Calculated properties

DFT-r2SCAN run on Si3Ru2C2N3 (R3m), at a pressure of 16 GPa finished: lattice constant a = 2.760 Å, lattice constant c = 38.50 Å, density = 6.913 g/cm³, mean distance to the nearest neighbour = 1.934 Å, mean distance from the Ru site to its 6 nearest neighbours = 2.248 Å
DFT-PBEsol run on Co2Cu (I4/mcm) finished: lattice constant a = 5.512 Å, lattice constant c = 4.476 Å, density = 8.861 g/cm³, mean distance to the nearest neighbour = 2.221 Å
DFT-r2SCAN run on La4Ag5Au (Amm2) finished: lattice constant a = 4.778 Å, lattice constant b = 3.803 Å, lattice constant c = 28.89 Å, density = 8.173 g/cm³, mean distance to the nearest neighbour = 2.947 Å
DFT-r2SCAN run on Hf5Ga3 (P63/mcm), biaxially strained by +0.8% in the (0001) plane finished: lattice constant a = 8.006 Å, lattice constant c = 5.648 Å, density = 11.67 g/cm³, mean distance to the nearest neighbour = 2.763 Å, shortest distance from Ga to its first shell of neighbours = 2.742 Å, longest distance from Ga to its first shell of neighbours = 3.314 Å; vs experiment: unstrained Hf5Ga3 (P63/mcm): a = 7.96, c = 5.678 Å (powder X-ray diffraction)
DFT-PBEsol run on Y2Ni4AlSi3 (P-4m2) finished: lattice constant a = 3.930 Å, lattice constant c = 9.556 Å, density = 5.894 g/cm³, mean distance to the nearest neighbour = 2.440 Å
r2SCAN+rVV10 run on W2SSeTe2 (P3m1) finished: lattice constant a = 3.379 Å, lattice constant c = 13.57 Å, density = 9.082 g/cm³, mean distance to the nearest neighbour = 2.594 Å
DFT-r2SCAN run on Sc6Zn6SnPb2 (C2/m), at 3 GPa finished: lattice constant a = 7.859 Å, lattice constant b = 13.51 Å, lattice constant c = 5.382 Å, density = 6.974 g/cm³, mean distance to the nearest neighbour = 2.662 Å, shortest distance from Zn to its first shell of neighbours = 2.448 Å
DFT-r2SCAN run on Cd2Zn3SeSTe3 (Cm), Cm atomic arrangement with 67% mixed pairs finished: lattice constant a = 35.25 Å, lattice constant b = 4.288 Å, lattice constant c = 7.417 Å, density = 5.432 g/cm³, mean distance to the nearest neighbour = 2.566 Å, β of the conventional cell = 94.10 °